DFT results

[MACE-MPA-0 (machine-learned potential)] trigonal Al₂ScLaO₆ (space group P-3m1): lowest q = 0 optical phonon frequency ν_opt (minus sign if imaginary) = 106.0 cm⁻¹
[PBE] hexagonal Pb₂W (space group P6₄22), lattice fixed to that of WSn₂: C44 = 45.65 GPa, Poisson's ratio (Voigt–Reuss–Hill average) = 0.342, vL (polycrystal) = 3.953 km s⁻¹, speed of sound (shear waves, polycrystal) = 1.936 km s⁻¹, elastic-constant Debye temperature TD = 238.8 K
[PBEsol] rhombohedral aluminum(III) oxide (Al₂O₃) (space group R-3), -0.8% (0001) biaxial strain: (0001) out-of-plane strain = 0.375 %
[GFN1-xTB (tight binding)] orthorhombic VTi₂ZrC₄ (space group Pmmm), -2.4% (001) biaxial strain: strain energy per atom = 17.46 meV per atom, mean biaxial stress (tension positive) = -12.35 GPa
[PBEsol] stannous iodide (SnI₂), 2D slab, lattice fixed to that of GeI₂: electron affinity χ = 3.22 eV
[r²SCAN+SOC] CuAu-type BiNa: V/N = 28.7 A^3/atom
[PET-OMAD-S (machine-learned potential)] ScTeCl, 2D slab, uniaxial strain of +1% parallel to the shortest primitive vector: strain energy per atom = 0.175 meV per atom, uniaxial stress (tension positive) = 0.120 N/m
[MACE-MPA-0+D3(BJ) (machine-learned potential)] Y7AlN8 (space group Cm): Hill-averaged shear modulus GH = 52.66 GPa, E_Hill = 137.2 GPa, Poisson's ratio (Voigt–Reuss–Hill average) = 0.302, vL (polycrystal) = 6.155 km s⁻¹, speed of sound (shear waves, polycrystal) = 3.276 km s⁻¹, elastic-constant Debye temperature TD = 431.6 K
[PBEsol] orthorhombic Sn₈AgCo (space group C222): V/N = 23.3 A^3/atom
[Stillinger-Weber (force field)] Hg2SSe (space group Cm): B0 = 59 GPa
[PBE+D3(BJ)] rhombohedral dibismuth tritelluride (Bi₂Te₃) (space group R-3m), (0001)-plane biaxial strain: +1.6%, cell clamped out of plane (remark: without LO-TO splitting): top zone-centre optical mode = 135 cm⁻¹ [measured: unstrained Bi2Te3 (R-3m): highest zone-centre phonon 134 cm⁻¹ (single crystal, 298 K, A1g Raman mode, bulk, Raman spectroscopy)]
[PBEsol] cubic ordered Cs₀.₅K₀.₅ (space group Pm-3m), (001)-plane biaxial strain: -3%, cell clamped out of plane: lowest q = 0 optical phonon frequency ν_opt (minus sign if imaginary) = 58.20 cm⁻¹
[TPSS] cadmium dibromide (CdBr₂), 2D slab: electron effective mass m* = 0.50 mₑ
[PBE] orthorhombic Ga₃InAs₂Sb₂ (space group Cmm2), +1% (001) biaxial strain: unit-cell edge length a = 8.681 angstrom, length of lattice vector b = 8.723 angstrom, unit-cell parameter c = 6.049 angstrom, calculated density = 5.201 g/cm³, mean distance to the closest neighbouring atom = 2.605 angstrom, minimum first-shell distance around In = 2.684 angstrom
[LDA] orthorhombic Ru₂PbBaO₆ (space group Imm2): V/N = 12.0 A^3/atom
[rigid-ion Morse (force field)] cubic germanium(IV) oxide (GeO₂) (space group Pa-3) (remark: without LO-TO splitting): top zone-centre optical mode = 915 cm⁻¹ [measured: GeO2 (rutile, P42/mnm): highest zone-centre phonon 870 cm⁻¹ (single crystal, nonpolarized backscattering Raman)]
[PET-OMAD-S (machine-learned potential)] B2 ZnLa: V/N = 24.9 A^3/atom [measured: volume 26.37 Å³/atom (diffraction)]
[PET-OMAD-S+D3(BJ) (machine-learned potential)] hexagonal AlBNP (space group P-6m2) (remark: doubtful: it relaxed to a cell whose proportions differ from the given one's by over 8%): V/N = 14.4 A^3/atom
[HSE06] monoclinic MoWCd₂O₈ (space group P2), uniaxially strained by -2.4% along [001]: calculated band gap Eg = 3.93 eV
[r2SCAN] orthorhombic PdPt₃Ni₂Si₃ (space group Amm2) (remark: doubtful: it includes the strain energy of another functional's geometry): heat of formation = -0.57 eV per atom
[revPBE] Zn6Se5Te (space group P3m1): hole effective mass mh* harmonically averaged over directions = 0.294 mₑ
[r2SCAN] tetragonal niobium(III) nitride (NbN) (space group I4₁md): B0 = 331 GPa [measured: NbN (hexagonal epsilon, P63/mmc): bulk modulus 373 GPa (ceramic, 300 K, ultrasonic measurements)]
[LDA] rhombohedral ZnMgNI (space group R3m): calculated band gap Eg = 0.00 eV
[LDA] V2SSe2 (space group P-3m1), at 2 GPa (remark: doubtful: the run may have ended in a false, metastable or unconverged electronic or spin state): density of states within about 0.2 eV of the Fermi energy = 1.238 states/eV per atom, spin polarization P close to the Fermi level = -0.54 %, largest atomic spin magnetic moment = 0.619 μB
[PBEsol] cubic sodium wolframate (Na₂WO₄) (space group Fd-3m), (001)-plane biaxial strain: +2.4%, cell clamped out of plane: electron effective mass m* = 0.55 mₑ
[PBE] orthorhombic B₃N₂P (space group Imm2), uniaxially strained by -0.8% along [100]: calculated band gap Eg = 0.67 eV
[PBE0] WS2 (space group P63/mmc): calculated band gap Eg = 2.10 eV [measured: band gap 1.35 eV (2H, single crystal, 300 K, indirect, optical absorption)]
[PBEsol] Sn (space group Ia-3): density of states within about 0.2 eV of the Fermi energy = 0.323 states/eV per atom
[PBE+D3(BJ)] tetragonal ZnSn₂CdO₄ (space group P4mm), 3 GPa (remark: doubtful: the gap is so narrow that the bands may be inverted): electron effective mass m* = 0.51 mₑ
[PBEsol] orthorhombic ferric niobate (FeNbO₄) (space group Cmmm), spin polarization neglected (remark: doubtful): density of states within about 0.4 eV of the Fermi energy = 0.753 states/eV per atom, energy relative to the ferromagnetically initialized state = 197.6 meV per Fe atom
[r2SCAN] trigonal TiMg₄SiO₈ (space group P3m1): calculated density = 3.299 g/cm³, mean distance to the closest neighbouring atom = 1.817 angstrom, unit-cell edge length a = 5.966 angstrom, unit-cell parameter c = 4.918 angstrom, mean distance between the titanium site and the 4 closest atoms = 1.821 angstrom
[PBE+D3(BJ)] monoclinic PtVSe₂Te₂ (space group Pm) (remark: doubtful): density of states within about 0.2 eV of the Fermi energy = 0.342 states/eV per atom, spin polarization P close to the Fermi level = 49.38 %